First-principles data

At the PBE level, rhombohedral MgZnTi₂O₆ (R3, no. 146) (+1% biaxial strain in the (0001) plane) shows a mean atomic volume of 10.7 Å³ per atom. According to PBE, MnFe3PdNi3 (P4mm) (+1% uniaxial strain along [110]) has a mean atomic volume of 12.3 Å³ per atom. According to PBE+U, Sr2VSi2O8 (P4bm) has a mean atomic volume of 14.1 Å³ per atom. At the PBEsol level, tetragonal Ba₂TiSnO₆ (P4/mmm, no. 123) shows a mean atomic volume of 13.4 Å³ per atom. According to PET-MAD-S 1.6 (machine-learned potential), ThCr2Si2-type BaPd₂As₂ (+2.4% biaxial strain in the (001) plane) has a mean atomic volume of 21.7 Å³ per atom. At the PET-MAD-S 1.6 (machine-learned potential) level, monoclinic Ge₂SSe₃ (C2, no. 5) shows a mean atomic volume of 27.1 Å³ per atom. At the PBEsol level, rhombohedral CdSnSb₂ (R3m, no. 160) shows a mean atomic volume of 34.4 Å³ per atom. At the PBEsol level, cubic antiperovskite MgCNi₃ shows a mean atomic volume of 10.8 Å³ per atom. According to PBE, orthorhombic Pb₃GeSn₂ (Imm2, no. 44) (+1.5% biaxial strain in the (010) plane) has a mean atomic volume of 39.1 Å³ per atom. At the optB88-vdW level, trigonal NbSnS₄ (P-3m1, no. 164) shows a mean atomic volume of 21.6 Å³ per atom. According to PBE, orthorhombic PdSn₄ (Ccce, no. 68) (-0.5% uniaxial strain along [001]) has a mean atomic volume of 25.6 Å³ per atom. In the lab, unstrained PdSn4 (Ccce) shows a volume of 23.55 Å³/atom (diffraction). According to PBEsol, tetragonal BaPbTi₂O₆ (P4/mmm, no. 123) (-0.75% biaxial strain in the (001) plane) has a mean atomic volume of 12.2 Å³ per atom.